Calculated properties

epsilon-CoSi
functional: MACE-MPA-0+D3(BJ) (machine-learned potential)
average volume per atom: 10.4 A^3/atom

Na2TaSbO6 (P21/c)
functional: DFT-PBE
average volume per atom: 12.0 A^3/atom

Cr2SbTe (P-6m2, no. 187)
functional: PET-OMat-S (machine-learned potential)
average volume per atom: 21.8 A^3/atom

BaSr2Zr2SnO9 (Cmmm, no. 65)
functional: MACE-MPA-0 (machine-learned potential)
average volume per atom: 14.7 A^3/atom

SrCa2MgPb2 (Pmn21, no. 31)
functional: DFT-PBE
average volume per atom: 34.6 A^3/atom

Ti3NbLi4 (Im-3m, no. 229)
functional: DFT-PBEsol
average volume per atom: 15.1 A^3/atom

ThGeO4 (I41/amd, no. 141)
functional: DFT-r2SCAN
average volume per atom: 14.4 A^3/atom
measured: volume = 14.24 Å³/atom (diffraction)

Ta2Mo (Fmmm, no. 69)
functional: SevenNet-0 (machine-learned potential)
average volume per atom: 17.4 A^3/atom

CaSb2 (Cmcm, no. 63)
functional: DFT-PBEsol
average volume per atom: 27.1 A^3/atom

In8SeS7 (Cm, no. 8)
functional: PBEsol+D3
average volume per atom: 22.9 A^3/atom

Sr4H4Br3Cl (I4mm, no. 107)
functional: PET-OMat-S (machine-learned potential)
average volume per atom: 21.8 A^3/atom

CdMg3O4 (Amm2, no. 38)
functional: DFT-PBEsol
average volume per atom: 13.5 A^3/atom

demicheleite-(I) (BiSI) (Pnma, no. 62)
functional: DFT (LDA)
average volume per atom: 29.0 A^3/atom
measured: volume = 29.62 Å³/atom (diffraction)

Hf2Ni2SiGe (P-4m2, no. 115)
functional: DFT-PBE
average volume per atom: 16.4 A^3/atom

W2MoSi6 (C222, no. 21)
functional: MACE-MPA-0+D3(BJ) (machine-learned potential)
average volume per atom: 13.1 A^3/atom

Li2ClF (P4/mmm, no. 123)
functional: AM05
average volume per atom: 13.2 A^3/atom